First-principles data

Y<sub>2</sub>TeO<sub>6</sub> (R-3), same cell size and shape as La<sub>2</sub>TeO<sub>6</sub> | DFT (PBEsol) | effective mass of electrons: 0.65 m_e
fcc Co | DFT (r2SCAN) | mean atomic volume: 11 Å^3/atom; vs lab value: volume 11.17 Å³/atom (diffraction)
TaAl<sub>2</sub> (Fm-3m) | PET-OMat-S (machine-learned potential) | lowest ω<sub>opt</sub>(Γ) (< 0 if imaginary): 242.5 1/cm
Cs2AgScCl6 (P-3m1) | DFT (PBEsol) | directionally averaged hole effective mass (harmonic mean): 5.411 m_e
K<sub>4</sub>Na<sub>4</sub>SiGe<sub>3</sub>As<sub>8</sub> (C2) | DFT (PBE) (remark: doubtful: the k-points may have missed a band edge, or a crossing of bands) | theoretical band gap: 0.7 eV
berndtite (SnS<sub>2</sub>) (P-3m1), +1% uniaxial strain parallel to [1-100] | hybrid DFT (HSE06) | theoretical band gap: 1.9 eV; vs lab value: unstrained SnS2 (hexagonal, P-3m1): band gap 2.3 eV
BaVSe<sub>3</sub> (P6<sub>3</sub>/mmc), AFM stacking of FM (0001) layers | DFT (PBEsol) | net magnetization: 0.0 μB/atom
Cs<sub>4</sub>CdPb<sub>3</sub>Br<sub>12</sub> (Im-3m), under biaxial strain of +2.4% in the (001) plane | PET-OMat-S+D3(BJ) (machine-learned potential) | strain energy per atom: 7.023 meV per atom | ⟨σ<sub>∥</sub>⟩ (tension positive): 1.117 GPa
wurtzite InAs (P6<sub>3</sub>mc) | SevenNet-0 (machine-learned potential) | lowest ω<sub>opt</sub>(Γ) (< 0 if imaginary): 43.99 1/cm
SC16 AlAs | GFN1-xTB (tight binding) | mean atomic volume: 19 Å^3/atom; vs lab value: AlAs (F-43m): volume 22.67 Å³/atom (diffraction)
MnS<sub>2</sub> (Pa-3) | DFT (PBEsol) | average DOS within approximately ±0.4 eV of the Fermi level: 0.636 states/eV per atom | electron spin polarization in an energy window around E<sub>F</sub>: -94.54 % | maximum local spin moment: 1.076 Bohr magnetons; vs lab value: MnS2 (pyrite, Pa-3): ordered moment 5 μB (for Mn)
3R graphite (C), R-3m starting geometry (form 2) | DFT (PBEsol) (remark: doubtful: it includes the strain energy of another functional's geometry) | energy per atom referenced to form 1 in space group R-3m: -1.86 meV per atom
Ni6GaAl (P4/mmm), -1.5% biaxial strain in the (001) plane | PET-OMat-S (machine-learned potential) | mean atomic volume: 11 Å^3/atom
Te-I, shear strain of +3% between the [1-100] and [0001] directions | hybrid DFT (HSE06) | theoretical band gap: 0.3 eV; vs lab value: unstrained Te (P3121): band gap 0.33 eV (298 K)
Cd2SnSe3 (P-3m1) | DFT (PBEsol) | lowest ω<sub>opt</sub>(Γ) (< 0 if imaginary): 65.90 1/cm
CsVO<sub>2</sub> (P4/mmm) | DFT (PBE) (remark: not the ground state) | average DOS within approximately ±0.2 eV of the Fermi level: 0.875 states/eV per atom | average Fermi velocity: 2.350 10⁵ m/s | electron spin polarization in an energy window around E<sub>F</sub>: 68.31 % | maximum local spin moment: 2.341 Bohr magnetons
Rh<sub>6</sub>PbGe (P-6m2) | DFT (PBE) | lattice parameter along the a axis: 5.642 angstrom | cell parameter along the c axis: 4.462 angstrom | crystal density: 12.11 g/cc | mean NN distance: 2.736 angstrom
Pb2BiAsO6 (P4/mmm) | DFT (PBEsol) | crystal density: 9.258 g/cc | mean NN distance: 2.170 angstrom | lattice parameter along the a axis: 4.160 angstrom | cell parameter along the c axis: 8.234 angstrom
RuNiAl<sub>2</sub> (P4/mmm), under biaxial strain of -1% in the (001) plane | DFT (PBEsol) | average DOS within approximately ±0.2 eV of the Fermi level: 0.346 states/eV per atom | average Fermi velocity: 5.389 10⁵ m/s | strain energy per atom: 2.761 meV per atom | ⟨σ<sub>∥</sub>⟩ (tension positive): -3.537 GPa
MnFePtNi (Pmmm), under biaxial strain of +1% in the (100) plane | DFT (PBEsol) (remark: not the ground state) | distance from iron to the furthest atom in its first coordination sphere: 2.607 angstrom | ε<sub>⊥</sub> (normal to the (100) plane): -1.116 %
In3GaAl4O12 (R3) | DFT (PBE) | effective mass of electrons: 0.30 m_e
MgY2O4 (I4/mmm), at 8 GPa | optB88-vdW | theoretical smallest direct gap: 3.142 eV
Sc2InB2N5 (Immm), at 6 GPa | MACE-MPA-0 (machine-learned potential) | mean atomic volume: 10 Å^3/atom
Mo3ReS8 (P-6m2), at 2 GPa | GFN1-xTB (tight binding) (remark: doubtful: it relaxed to a cell whose proportions differ from the given one's by over 8%) | average DOS within approximately ±0.4 eV of the Fermi level: 0.213 states/eV per atom